DFT results

SrPdO3 [Pbca] by r2SCAN meta-GGA -> net magnetization 0.00 Bohr magnetons per atom
Mg16NiTi15O48 [R3] by r2SCAN meta-GGA -> volume per atom 10.1 Å3/atom
arsenic(III) telluride [P-3c1] by r²SCAN+rVV10 -> compression modulus 30 GPa; vs observed: As2Te3 (C2/m): bulk modulus 24 GPa (powder, high-pressure X-ray diffraction)
FeNi6Si [P4/mmm] by r2SCAN meta-GGA -> heat of formation -0.26 eV/atom
BiAsO3 [P212121] by r2SCAN meta-GGA -> net magnetization 0.00 Bohr magnetons per atom
ZnIn2SiN4 [Pmn21] by a fit to the RPA's screening (on r²SCAN's bands) -> screening wave vector 1.38 Å⁻¹
NpB6O12 [P1] by r²SCAN+rVV10 -> heat of formation -2.63 eV/atom
InRe3N6 [P63/mcm] by HSE06 hybrid DFT -> theoretical direct band gap 1.01 eV, theoretical band gap with SOC 0.51 eV